φ-AgIn2 / HISS / calculated energy band gap: 0.00 eV; vs experiment: band gap 0 eV (C16, a metal, no gap)
Pd7Te in Fm-3m / PET-MAD-S 1.6 (machine-learned potential) / polycrystalline shear modulus in the Voigt-Reuss-Hill approximation: 29.94 GPa / E_VRH: 84.46 GPa / elastic stiffness constant C11: 178.1 GPa / elastic stiffness constant C12: 147.2 GPa / elastic stiffness constant C44: 46.48 GPa / ν_VRH: 0.411
ZnSnO3 in Amm2 / GGA-PBEsol / volume: 16.6 A^3/atom
Y2ZrAl6 in #191 / PET-OMat-S (machine-learned potential) / formation energy per atom: -0.47 eV per atom
Ta4P4TeSe3 in #5 / GGA-PBEsol (remark: doubtful: it relaxed to a cell whose proportions differ from the given one's by over 8%) / bulk modulus K: 135 GPa
CdHgZn2Te4 in #111 / r²SCAN / volume: 31.8 A^3/atom
SrMg2P2O8 in #148 / GGA-PBEsol / volume: 11.2 A^3/atom
Ti2TaAl5 in #139 / r²SCAN / elastic stiffness constant C33: 218.9 GPa / elastic stiffness constant C44: 114.5 GPa / ν_VRH: 0.235 / vL (polycrystal): 6.712 km/s / aggregate shear-wave velocity VS: 3.952 km/s / elastic-constant Debye temperature TD: 519.5 K
Ag7Cu in #69 / HSE / N(E) within ~0.2 eV of EF: 0.251 states/eV per atom
Gd5In in #123 / SevenNet-0 (machine-learned potential) / formation energy per atom: -0.19 eV per atom
PdPtSb in #216 / HSE (remark: without LO-TO splitting) / highest Γ-point phonon frequency: 186 cm-1
Cd2Zn2Se3Te in #5 / r²SCAN / direction-averaged hole mass mh (harmonic mean): 0.253 m0 / polycrystalline shear modulus in the Voigt-Reuss-Hill approximation: 20.70 GPa / E_VRH: 55.09 GPa / ν_VRH: 0.331 / vL (polycrystal): 3.845 km/s
SrHfF6 in #225, relaxed from Fm-3m / PET-MAD-S 1.6+D3(BJ) (machine-learned potential) / volume: 21.4 A^3/atom; vs experiment: SrHfF6 (P21/c): volume 15.94 Å³/atom (293 K, diffraction)
Tl2Ga3P3S3 in Pm / TASK / calculated minimum vertical band gap: 1.577 eV
LaPt2Ge2 in #139, at the lattice parameters of LaFe2Ge2 / HSE (remark: without LO-TO splitting) / highest Γ-point phonon frequency: 316 cm-1
Ti2W in #139 / GGA-PBEsol / lowest ω_opt(Γ) (< 0 if imaginary): 171.8 cm-1
IrNi in #221 / GGA-PBEsol / volume: 12.2 A^3/atom
BaPdSe2O6 in #15 / SCAN0 / calculated minimum vertical band gap: 4.780 eV
CsBiF4 in #123 / LDA (remark: doubtful) / direction-averaged hole mass mh (harmonic mean): 3.836 m0
bixbyite In2O3 in #206, -1.2% (001) biaxial strain / r²SCAN (remark: without LO-TO splitting) / highest Γ-point phonon frequency: 633 cm-1; vs experiment: In2O3 (Ia-3): highest zone-centre phonon 636 cm⁻¹ (at 10 K, by Raman spectroscopy, on a single crystal)
MnPt2 in Immm, on the lattice of VPt2 / r²SCAN / magnetic moment: 1.35 μ_B/atom
Sr2MgPbS4 in #10 / PET-OMAD-S (machine-learned potential) (remark: without LO-TO splitting) / highest Γ-point phonon frequency: 272 cm-1
NaAgIn2S4 in #82, at the lattice parameters of NaAgGa2S4 / HSE / mean nearest-neighbour (NN) spacing: 2.430 Å / average of the 4 shortest interatomic distances from the In site: 2.405 Å
AgGaTe2 in I-42d / GGA-PBEsol / volume: 29.8 A^3/atom; vs experiment: volume 29.51 Å³/atom (diffraction)
Ag2CuSbTe4 in #121, +2% [100] uniaxial strain / r²SCAN / N(E) within ~0.2 eV of EF: 0.359 states/eV per atom / E_strain: 0.966 meV atom⁻¹ / uniaxial stress σ (positive in tension): 0.493 GPa
Sn3Si4 in #166 / HSE (remark: doubtful: it includes the strain energy of another functional's geometry) / formation energy per atom: 0.15 eV per atom
InAl3Sb2As2 in #8, +0.8% (010) biaxial strain / r²SCAN / lowest ω_opt(Γ) (< 0 if imaginary): 43.46 cm-1
A15 V3Ir / r²SCAN / N(E) within ~0.2 eV of EF: 0.511 states/eV per atom
LaYTl2S4 in #10, +0.8% (001) biaxial strain / DSH / calculated minimum vertical band gap: 2.918 eV
Al3Ni2 in #71, +2% (100) biaxial strain / r²SCAN / volume: 13.3 A^3/atom
BaAu2Si2 in I4/mmm / GGA-PBEsol / N(E) within ~0.2 eV of EF: 0.371 states/eV per atom / polycrystalline shear modulus in the Voigt-Reuss-Hill approximation: 44.47 GPa / E_VRH: 114.7 GPa / elastic stiffness constant C11: 142.2 GPa / elastic stiffness constant C12: 51.38 GPa / elastic stiffness constant C13: 72.30 GPa
InAl2PAs2 in #119 / r²SCAN / volume: 23.7 A^3/atom